At the r²SCAN with HSE06 band edges level, Fe on Hf's site in Ba2HfTiO6 (space group P4mm) shows a transition level above valence band (+1/0) of 1.31 eV, a transition level above valence band (0/-1) of 1.38 eV and a transition level below conduction band (0/-1) of 2.68 eV.

At the DFT-r2SCAN level, tetragonal PtHg2 (space group P4/mmm) shows a field gradient Vzz (Pt) of -8.51 ×10²¹ V/m², a field gradient's asymmetry (Pt) of 0.00, a field gradient Vzz (Hg) of 48.6 ×10²¹ V/m², a field gradient's asymmetry (Hg) of 0.51, a quadrupole coupling size (Hg) of 455 MHz and a highest NQR line (Hg) of 237 MHz.

According to r²SCAN with HSE06 band edges, interstitial B in cubic BAs (space group F-43m) (remark: further charges may be stable) has a transition level above valence band (+1/0) of 1.04 eV, a transition level below conduction band (+1/0) of 0.79 eV, a transition level above valence band (0/-1) of 1.23 eV and a transition level below conduction band (0/-1) of 0.60 eV.

According to G₀W₀@HSE06, monoclinic sodium trititanate (space group P21/m) (at the r2SCAN geometry) has a calculated band gap of 5.58 eV. Experiment gives it an optical gap of 3.7 eV (pristine, undoped, UV-vis diffuse reflectance).

At the DFT-HSE06 level, Sn incorporated on the As sublattice in cubic SiAs4Se8 (space group F-43m) shows a transition level above valence band (+1/0) of 0.59 eV, a transition level below conduction band (+1/0) of 0.44 eV, a transition level above valence band (0/-1) of 0.72 eV and a transition level below conduction band (0/-1) of 0.31 eV.

At the DFT-r2SCAN level, orthorhombic Ba3ReN4 (space group Pmn21) shows an electrons per atom (filled shells, Ba 5p) of 5.9, a band centre from the valence band top (filled shells, Ba 5p) of -13.97 eV, an electrons per atom (filled shells, Re 5d) of 4.2, a band centre from the valence band top (filled shells, Re 5d) of -5.78 eV, an electrons per atom (filled shells, N 2p) of 4.3 and a band centre from the valence band top (filled shells, N 2p) of -3.91 eV.

According to DFT-r2SCAN, tetragonal Sc2MnIr5B2 (space group P4/mbm) has a field gradient Vzz (B) of 0.29 ×10²¹ V/m² and a field gradient's asymmetry (B) of 0.30.

At the r²SCAN+SOC level, orthorhombic Ni4Pd5 (space group Immm) shows a magnetic anisotropy constant of 0.069 MJ/m³ and a magnetic anisotropy energy of 0.013 meV per magnetic atom.

At the DFT-r2SCAN level, orthorhombic La2CoIr (space group Amm2) shows a field gradient's asymmetry (Co) of 0.78, a field gradient Vzz (Ir) of 20.4 ×10²¹ V/m² and a field gradient's asymmetry (Ir) of 0.89.

At the r²SCAN+rVV10 level, rhombohedral Cs2HgSn3Br8 (space group R3m) shows a field gradient Vzz (Hg) of -6.30 ×10²¹ V/m², a field gradient's asymmetry (Hg) of 0.00, a quadrupole coupling size (Hg) of 58.9 MHz and a highest NQR line (Hg) of 29.5 MHz.

At the r²SCAN+SOC level, holes in CaGe2 (space group P63mc) (remark: The undoped crystal's own electrons and holes change the coefficient by 10 μV/K or more up to 10²⁰ per cm³ at 300 K, up to 10²⁰ at 600 K and up to 10²⁰ at 900 K, and the second set's often at heavier doping and lower temperature too. Those values, of which some even have their sign reversed, hang on the overlap, and on giving electrons and holes the same relaxation time. r2SCAN can close a real gap. HSE06 gives these bands no gap) shows a highest power factor over relaxation time (900 K) of 4.4 ×10¹⁰ W/(m K² s).

At the r²SCAN+rVV10 level, monoclinic TiC2N6H12F6 (space group C2/m) shows a rms displacement along one axis at 298 K (Ti) of 0.139 Å, a rms displacement along one axis at 298 K (C) of 0.150 Å, a rms displacement along one axis at 298 K (N) of 0.176 Å, a rms displacement along one axis at 298 K (H) of 0.213 Å and a rms displacement along one axis at 298 K (F) of 0.179 Å.

According to r²SCAN+rVV10 and r²SCAN, BaLaAgTe2Se (space group Cmcm) has a hole polaron mass of 0.79 m_e.

According to r²SCAN+SOC, trigonal AgFeCr2O8 (space group P-3m1) has an orbital moments (spins along c, Fe) of 0.017 μB and an orbital moments (spins along a, Fe) of 0.012 μB.

At the G0W0 and the Wannier-Mott model, for the lowest exciton, which may be dark or indirect level, marcasite-type ruthenium diantimonide (at the r2SCAN geometry) (remark: estimated for the indirect exciton, with the direct one at 0.82 eV, and with the binding by the Wannier–Mott model) shows a calculated optical gap of 0.37 eV. When it is measured, the band gap is 0.3 eV (powder, 300 K, thermal activation of conductivity).

According to r²SCAN+SOC, L10 CoPd has a magnetic anisotropy constant of 1.18 MJ/m³, a magnetic anisotropy energy of 0.19 meV per magnetic atom, a magnetic anisotropy field of 2.8 T, a magnetic hardness parameter of 1.14 and a bound on the energy product of 228 kJ/m³.

According to r²SCAN+SOC, monoclinic Sr5Si2N6 (space group C2/c) has a undoped conductivity over relaxation time (900 K) of 6.8e-05 ×10¹⁸ per Ω m s.

At the r²SCAN+SOC level, rhombohedral manganese phosphorus trisulfide (space group R-3) shows an orbital moments (spins along c, Mn) of 0.004 μB and an orbital moments (spins along a, Mn) of 0.006 μB.

According to r²SCAN+SOC, hexagonal MoFeGa (space group P-62m) has a magnetic anisotropy constant of 0.85 MJ/m³ and a magnetic anisotropy energy of 0.22 meV per magnetic atom.

According to DFT-r2SCAN, monoclinic La2NiPt (space group P21/m) has a field gradient Vzz (Pt) of 16.9 ×10²¹ V/m² and a field gradient's asymmetry (Pt) of 0.58.

At the r²SCAN+rVV10 with HSE06 band edges level, orthorhombic FeSe2(001) covered by orthorhombic GeS(100) shows a valence offset (film less substrate) of 0.06 eV and a conduction offset (film less substrate) of 0.19 eV.

According to DFT-r2SCAN, tetragonal Nb6MnFe (space group I4/mmm) has a mean spins by Hirshfeld partitioning (Mn) of 2.60 μB and a mean spins by Hirshfeld partitioning (Fe) of 2.13 μB.

According to r²SCAN+rVV10 with HSE06 band edges, Mn incorporated on the Al sublattice in cubic aluminum antimonide (space group F-43m) has a transition level above valence band (0/-1) of 0.24 eV and a transition level below conduction band (0/-1) of 1.52 eV.

At the r²SCAN+SOC level, electrons in Ti2CS (space group P63/mmc) (remark: The undoped crystal's own electrons and holes change the coefficient by 10 μV/K or more up to 10²¹ per cm³ at 300 K, up to 10²¹ at 600 K and up to 10²¹ at 900 K, and the second set's often at heavier doping and lower temperature too. Those values hang on the overlap, and on giving electrons and holes the same relaxation time. r2SCAN can close a real gap) shows a highest power factor over relaxation time (300 K) of 10 ×10¹⁰ W/(m K² s).

According to DFT-r2SCAN, orthorhombic Ti2MnSi2 (space group Immm) has a Neel temperature of 549 K, a mean field temperature of 752 K and a slowest magnon speed of 39 km/s.

At the DFT-r2SCAN level, orthorhombic PdCu4Au3 (space group Pmma) shows a field gradient's asymmetry (Pd) of 0.35.

According to r²SCAN with HSE06 band edges, Gd incorporated on the Ba sublattice in rhombohedral barium arsenate (space group R-3m) (3a site at x = 0, y = 0, z = 0, growth conditions giving the lowest defect formation energy) has a formation energy with Fermi level at valence band top (charge +1) of -2.29 eV, a formation energy with Fermi level at valence band top (charge 0) of 2.75 eV and a formation energy with Fermi level at valence band top (charge -1) of 6.41 eV.

At the HSE06+SOC level, mobile electrons in trigonal Bi4GeTe7 (space group P-3m1) shows a highest power factor over relaxation time (300 K) of 2.5 ×10¹⁰ W/(m K² s), a highest power factor over relaxation time (600 K) of 7.3 ×10¹⁰ W/(m K² s) and a highest power factor over relaxation time (900 K) of 16 ×10¹⁰ W/(m K² s).

At the DFT-r2SCAN level, rhombohedral Ba6Rh2PtAg (space group R3) shows a field gradient Vzz (Pt) of -8.00 ×10²¹ V/m² and a field gradient's asymmetry (Pt) of 0.00.

At the DFT-r2SCAN level, orthorhombic Mn2Pd5Au (space group Pbam) shows a quadrupole coupling size (Au) of 108 MHz and a highest NQR line (Au) of 54.6 MHz.

At the DFT-r2SCAN level, tetragonal BaSr2LaRh (space group P4/mmm) shows a field gradient Vzz (Ba) of 0.39 ×10²¹ V/m², a field gradient's asymmetry (Ba) of 0.00, a quadrupole coupling size (Ba) of 2.20 MHz and a highest NQR line (Ba) of 1.10 MHz.

At the r²SCAN with HSE06 band edges level, Gd incorporated on the Al sublattice in rhombohedral Al3O3N (space group R-3m) (direct coordinates 0 0 0.37, Wyckoff symbol 6c) (remark: 4f levels left out) shows a transition level above valence band (+1/0) of 1.07 eV and a transition level below conduction band (+1/0) of 4.79 eV.